* Ga6InN2As5 (space group Cm): mBEEF (remark: doubtful: it includes the strain energy of another functional's geometry) E_f -0.21 eV/atom
* rhombohedral Mg₂Zn₂S₃Te (space group R3m): MACE-MPA-0+D3(BJ) (machine-learned potential) E_f -0.93 eV/atom
* monoclinic In₂F₃ (space group C2/m): DFT-PBEsol E_f -1.99 eV/atom
* tetragonal Ti₃FePdNi₃ (space group P4mm): DFT-r2SCAN (remark: doubtful) E_f -0.28 eV/atom
* Ti2Cr2C3 (space group R-3m): DFT-PBEsol E_f -0.29 eV/atom
* Pd2AgSn6 (space group C2/m): SCAN+rVV10 (remark: doubtful: it includes the strain energy of another functional's geometry) E_f -0.16 eV/atom
* tetragonal Ti₂Cu₄Ni₂B (space group I4/mmm): DFT-r2SCAN E_f -0.01 eV/atom
* Ag4Cu5Al3 (space group P3m1): MACE-MPA-0 (machine-learned potential) E_f -0.04 eV/atom
* cubic Hf₇AlN₂ (space group Fm-3m): DFT-PBEsol E_f -0.83 eV/atom
* In4NP2As (space group Pm): PET-OMAD-S (machine-learned potential) E_f -0.06 eV/atom
* Zr6AlSi (space group P-6m2): optB88-vdW (remark: doubtful: it includes the strain energy of another functional's geometry) E_f -0.32 eV/atom
* monoclinic SnIBr₂ (space group C2/m): rev-vdW-DF2 E_f -0.77 eV/atom
* SrCoMgGa2 (space group P4/mmm): DFT (LDA) E_f -0.32 eV/atom
* monoclinic ScMnH₅ (space group C2/c): DFT-PBEsol E_f -0.22 eV/atom
* La5PAs4 (space group Immm): PET-MAD-S 1.6 (machine-learned potential) E_f -1.83 eV/atom
* CoNiCu3 (space group Fmm2), Fmm2 order: DFT-PBEsol E_f 0.04 eV/atom
* monoclinic Mo₂Re₂S₇Te (space group Pm): HSE06+D3(BJ) E_f -0.67 eV/atom
* trigonal MgTiCl₆ (space group P-3): PET-OMAD-S (machine-learned potential) E_f -1.69 eV/atom
* tetragonal Fe₃Ir₄ (space group I4/mmm): SOGGA (remark: doubtful: it includes the strain energy of another functional's geometry) E_f 0.01 eV/atom
* orthorhombic Ca₂TiSe₄ (space group Cmmm): DFT-PBEsol E_f -1.55 eV/atom
* monoclinic PtGe₆S₂Se₅ (space group C2/m): DFT-PBEsol E_f -0.22 eV/atom
* orthorhombic Ag₉Li (space group Pmmm): rev-vdW-DF2 (remark: doubtful: it includes the strain energy of another functional's geometry) E_f -0.04 eV/atom
* trigonal Nb₂Sn₃S₃Se₇ (space group P3m1): rev-vdW-DF2 E_f -0.56 eV/atom
* orthorhombic MgHg₄Zn₂Te₇ (space group Imm2): vdW-DF2 (remark: doubtful: it includes the strain energy of another functional's geometry) E_f -0.20 eV/atom
* ScCu3P2 (space group P-3m1): DFT-r2SCAN E_f -0.57 eV/atom
* tetragonal Sc₂Au (space group I4/mmm): PET-OMat-S (machine-learned potential) E_f -0.51 eV/atom
* TiMo4Ge3 (space group I4/mmm): optB88-vdW (remark: doubtful: it includes the strain energy of another functional's geometry) E_f 0.03 eV/atom
* tetragonal YCr₄C₄ (space group I4/m): DFT-r2SCAN (remark: doubtful) E_f -0.20 eV/atom
* rhombohedral CAl₄Cl₆O (space group R3m): MS1 (remark: doubtful: it includes the strain energy of another functional's geometry) E_f -0.99 eV/atom
* GeS2 (space group P63/mmc): RPA@r²SCAN E_f 0.03 eV/atom; vs experiment: GeS2 (P21/c): formation enthalpy -125 kJ/mol (at 298 K, by fluorine bomb calorimetry)
* tetragonal VCu₈ (space group I4/mmm): DFT-PBEsol (remark: not the ground state) E_f 0.12 eV/atom
* orthorhombic HgBe₃S₃Se (space group Pmm2): DFT (LDA) E_f -0.83 eV/atom